DFT results

crystal & space group & system & method & remark & result & experiment \\
\hline
NbMo11Al4 & Amm2 & - & r²SCAN & - & lattice constant a 4.969 Å; lattice constant b 9.929 Å; lattice constant c 9.922 Å & - \\
Sn2TiO4 & P42/mbc & Ge substitutional on Ti (GeTi), substitution level 1/4 & r²SCAN & - & lattice constant a 8.502 Å; lattice constant c 5.899 Å; mean distance from the doped site to its 6 nearest neighbours 1.923 Å; change in volume per atom -1.149 % & - \\
ordered Mg0.875Zn0.125O & Cm & - & HSE06 & - & lattice constant a 21.11 Å; lattice constant b 3.279 Å; lattice constant c 5.672 Å & - \\
Zr6RuTe2 & P-62m & - & r²SCAN & - & lattice constant a 7.874 Å; lattice constant c 3.636 Å; density 7.686 g/cm³; mean distance to the nearest neighbour 2.851 Å; mean distance from Te to its 9 nearest neighbours 3.010 Å & a = 7.82, c = 3.622 Å (polycrystal, 295 K, synchrotron powder XRD) \\
KHgSe & C2/m & - & r²SCAN & - & lattice constant a 11.37 Å; lattice constant b 4.472 Å; lattice constant c 7.454 Å; density 5.681 g/cm³; mean distance to the nearest neighbour 2.943 Å; β of the conventional cell 100.5 ° & - \\
Ca3Ni4Cu4 & I-42m & Ag substituting for Cu, 1 in 12 & r²SCAN & - & lattice constant a 7.232 Å; lattice constant c 7.227 Å; mean distance from the doped site to its 4 nearest neighbours 2.552 Å; change in volume per atom 1.309 % & - \\
LaPtPdAl2 & P4/nmm & - & r²SCAN & - & lattice constant a 4.419 Å; lattice constant c 10.03 Å & - \\
ordered PbS0.4Se0.4Te0.2 & Cm & Sn substitutional on Pb (SnPb) (next to 3 S and 3 Se), substitution level 1/15 & r²SCAN & doubtful: the cells may differ in a second way, such as a distortion that only some of them made, so their differences needn't come from the stated change & lattice constant a 7.594 Å; lattice constant b 4.356 Å; lattice constant c 17.92 Å; mean distance from the doped site to its 6 nearest neighbours 3.033 Å; change in volume per atom 0.159 % & - \\
NaAg3ZrSe4 & P-43m & - & r²SCAN & - & lattice constant a 6.310 Å & - \\
Mg3Cd2HgTe6 & P3m1 & Li substitutional on Hg (LiHg), substitution level 1/4 & r²SCAN & - & lattice constant a 4.588 Å; lattice constant c 22.58 Å; mean distance from the doped site to its 4 nearest neighbours 2.752 Å; change in volume per atom -0.752 % & - \\
NiCu4 & - & slab model of the (110) surface, approximately 8 Å thick, {210} in cubic notation & PBEsol & - & lattice constant a 3.550 Å; lattice constant b 7.900 Å; mean distance to the nearest neighbour 2.431 Å; height between the outermost atoms 6.867 Å & - \\
TiNb2Ru4Al & R-3m & Hg substitutional on Al (HgAl), substitution level 1/4 & r²SCAN & - & lattice constant a 4.390 Å; lattice constant c 21.58 Å; mean distance from the doped site to its 8 nearest neighbours 2.774 Å; change in volume per atom 1.292 % & - \\
W2Cr2CN3 & P-6m2 & B substitutional on C (BC), substitution level 1/4 & r²SCAN & - & lattice constant a 2.797 Å; lattice constant c 10.93 Å; mean distance from the doped site to its 6 nearest neighbours 2.095 Å; change in volume per atom 0.442 % & - \\
In5GaSe6 & P3m1 & - & r2SCAN+D3(BJ) & - & lattice constant a 3.976 Å; lattice constant c 25.14 Å & - \\
ordered Cd0.5Hg0.5S0.25Se0.75 & P3m1 & As substitutional on S (AsS), substitution level 1/4 & r²SCAN & - & lattice constant a 4.308 Å; lattice constant c 14.16 Å; mean distance from the doped site to its 4 nearest neighbours 2.571 Å; change in volume per atom 0.424 % & - \\
potassium calcium bromide & R-3 & - & r²SCAN & - & lattice constant a 7.625 Å; lattice constant c 21.60 Å & - \\
wurtzite indium nitride & P63mc & Ru substitutional on In (RuIn), substitution level 1/24 & r²SCAN & - & lattice constant a 3.541 Å; lattice constant c 5.720 Å; mean distance from the doped site to its 4 nearest neighbours 1.967 Å; change in volume per atom -0.392 % & - \\
A15 Nb3Ir & - & Ta substitutional on Ir (TaIr), substitution level 1/8 & r²SCAN & - & lattice constant a 5.162 Å; mean distance from the doped site to its 12 nearest neighbours 2.903 Å; change in volume per atom 0.867 % & - \\
Sr2AgGeSi2 & Fmmm & - & r²SCAN & - & lattice constant a 8.538 Å; lattice constant b 9.283 Å; lattice constant c 14.74 Å & - \\
NaNiAsO4 & R-3 & Mo substitutional on As (MoAs), substitution level 1/6 & HSE06 & - & lattice constant a 4.998 Å; lattice constant c 26.38 Å; mean distance from the doped site to its 4 nearest neighbours 1.818 Å; change in volume per atom 1.270 % & - \\
cubic double perovskite strontium aluminum tantalate & - & In substitutional on Sr (InSr), dopant: In, 12.5% & r²SCAN & - & lattice constant a 7.782 Å; mean distance from the doped site to its 12 nearest neighbours 2.760 Å; change in volume per atom -0.184 % & - \\
CdHgZn2S4 & P-42m & Ag substituting for Zn, 1 in 8 & r²SCAN & - & lattice constant a 5.639 Å; lattice constant c 5.704 Å; mean distance from the doped site to its 4 nearest neighbours 2.504 Å; change in volume per atom 0.976 % & - \\
Hf2Zr2WC5 & R3m & - & r²SCAN & - & lattice constant a 3.254 Å; lattice constant c 39.91 Å & - \\
Ca5As3 & P63/mcm & Si substituting for As, 16.7% Si & r²SCAN & - & lattice constant a 8.568 Å; lattice constant c 6.737 Å; mean distance from the doped site to its 7 nearest neighbours 3.049 Å; change in volume per atom 0.723 % & - \\
Zr5TaN6 & Pm & - & r²SCAN & - & lattice constant a 3.146 Å; lattice constant b 5.486 Å; lattice constant c 8.336 Å & - \\
In2AlBP4 & Amm2 & - & r²SCAN & - & lattice constant a 3.836 Å; lattice constant b 7.671 Å; lattice constant c 11.15 Å & - \\
RbAmCO5 & P63/mmc & Zr substituting for Am, 16.7% Zr & PBEsol & - & lattice constant a 5.027 Å; lattice constant c 11.14 Å; mean distance from the doped site to its 2 nearest neighbours 1.935 Å; change in volume per atom 1.251 % & - \\
chromium(III) oxychloride & Pmmn & - & r2SCAN+rVV10 & - & lattice constant a 3.184 Å; lattice constant b 3.859 Å; lattice constant c 7.672 Å; density 3.645 g/cm³; mean distance to the nearest neighbour 2.091 Å; mean spacing of the layers 7.673 Å & a = 3.179 Å (on the paper's own axes), density 3.5 g/cm³ \\
InGa4BAs6 & P-4m2 & - & r²SCAN & - & lattice constant a 3.932 Å; lattice constant c 17.07 Å & - \\
IrAl3 & P63/mmc & Bi substituting for Ir, 25% Bi & PBEsol & - & lattice constant a 4.254 Å; lattice constant c 8.652 Å; mean distance from the doped site to its 11 nearest neighbours 3.328 Å; change in volume per atom 12.50 % & - \\
Ca5Ge3O & Fmmm & In substitutional on Ge (InGe) (site 3 of 3), substitution level 1/12 & PBEsol & - & lattice constant a 10.86 Å; lattice constant b 10.97 Å; lattice constant c 14.57 Å; mean distance from the doped site to its nearest neighbour 2.620 Å; change in volume per atom 1.305 % & - \\
Ti5C3Si2 & R-3m & - & r²SCAN & - & lattice constant a 3.065 Å; lattice constant c 45.67 Å & - \\